Computed values

UHgSr2O6 (R-3m, rhombohedral) by HSE06 -> theoretical band gap 3.65 eV
CuPdH (P4/mmm, tetragonal) by PBEsol -> theoretical band gap 0.00 eV
LiCdBSe3 (P21) by HSE06 -> theoretical band gap 2.90 eV
Mo2K2O7 (P-1, triclinic) by HSE06 -> theoretical band gap 4.87 eV
KNaTiO3 (I4mm) by HSE06 -> theoretical band gap 3.59 eV
SnCaI4 (P21/m, monoclinic) by HSE06 -> theoretical band gap 3.04 eV
SO3 (P21/c, monoclinic) by r2SCAN+rVV10 -> theoretical band gap 6.12 eV
SnP2S6 (Fdd2, orthorhombic) by HSE06 -> theoretical band gap 2.57 eV; vs lab value: SnP2S6 (layered rhombohedral R3): band gap 2.3 eV (single crystal, UV-Vis-NIR transmission)
GeO2 (I-4m2) by HSE06 -> theoretical band gap 5.75 eV; vs lab value: GeO2 (rutile, P42/mnm): optical gap 5.35 eV (direct-allowed transition)
ZnGaSiAs3 (Cm) by DD-RSH-CAM with spin-orbit coupling -> theoretical band gap 0.91 eV
GaRbF4 (Cmcm, orthorhombic) by HSE06 -> theoretical band gap 7.93 eV
MgAgLiS2 (P3m1, trigonal) by r2SCAN -> theoretical band gap 2.15 eV